Compound & Symmetry & System & Method & Remark & Result & experiment \\
\hline
intermetallic Fe$_3$Sn & P6$_3$/mmc & spins alternating (0001) planes & WC & doubtful: it includes the strain energy of another functional's geometry & energy difference E − E(FM start) 156.8 meV per Fe atom & - \\
chromium manganese zinc carbide Cr$_3$Mn$_3$Zn$_2$C$_2$ & P4mm & - & MACE-MPA-0 (machine-learned potential) & - & Hill-averaged shear modulus G$_H$ 82.53 GPa; Young's modulus (Voigt–Reuss–Hill average) 208.9 GPa; C$_{11}$ 260.1 GPa; C$_{12}$ 91.73 GPa; C$_{13}$ 90.97 GPa; C$_{33}$ 270.3 GPa & - \\
AlBN$_2$ & R3m & -2% biaxial strain in the (0001) plane & GGA-PBE & - & calculated band-gap energy 2.95 eV & - \\
NbMoGe2Si2 & Pm & - & r2SCAN meta-GGA & - & calculated band-gap energy 0.00 eV & - \\
RuCoNi2Si8 & Cmmm & at 8 GPa & GFN1-xTB (tight binding) & - & mean atomic volume 14.0 Å³ per atom & - \\
Al$_3$As$_2$InN$_2$ & P3m1 & P3m1 order with 6% unlike pairs & GGA-PBE & - & calculated band-gap energy 0.00 eV & - \\
zinc aluminum gallium selenide ZnAlGaSe$_4$ & I-4 & - & GGA-PBEsol & - & formation energy per atom -0.71 eV atom⁻¹ & - \\
Rb2V2Ga2O7 & Imm2 & - & PBE+U & - & formation energy per atom -2.09 eV atom⁻¹ & - \\
Cu2GeO2 & C2/c & - & GGA-PBE & - & Hill-averaged shear modulus G$_H$ 25.57 GPa; Young's modulus (Voigt–Reuss–Hill average) 66.83 GPa; Voigt-Reuss-Hill Poisson ratio ν$_{VRH}$ 0.307; longitudinal acoustic velocity (polycrystalline average) 3.991 km s⁻¹; isotropic aggregate V$_S$ 2.107 km s⁻¹ & - \\
CaZrO3 & P4mm & on the lattice of PbZrO3 & GGA-PBEsol & - & average nearest-neighbor distance 2.107 Å; average distance from the Ca site to its 4 nearest neighbors 2.419 Å & - \\
rock-salt AlSb & - & - & r2SCAN meta-GGA & - & mean atomic volume 23.5 Å³ per atom & AlSb (F-43m): volume 28.86 Å³/atom (diffraction) \\
niobium sulfide NbS$_2$ & - & nanosheet & GGA-PBE & - & work function Φ 5.33 eV & - \\
t-Te & - & - & SevenNet-l3i5 (machine-learned potential) & - & mean atomic volume 35.4 Å³ per atom & volume 33.94 Å³/atom (diffraction) \\
MnSb$_2$Si & P3m1 & +1.5% biaxial strain in the (0001) plane & DFT-LDA & - & mean atomic volume 25.8 Å³ per atom & - \\
tin silicide SnSi$_3$ & Fmm2 & +3% uniaxial strain along [001], other dimensions held & GGA-PBEsol & - & average nearest-neighbor distance 2.440 Å; d$_{min}$(Sn–first shell) 2.578 Å; maximum first-shell bond length around tin 2.650 Å & - \\
GeO$_8$Si$_2$Sn & Pmmm & +3% biaxial strain in the (001) plane & r2SCAN meta-GGA & - & reciprocal of the direction-averaged inverse hole effective mass 1.508 m_0 & - \\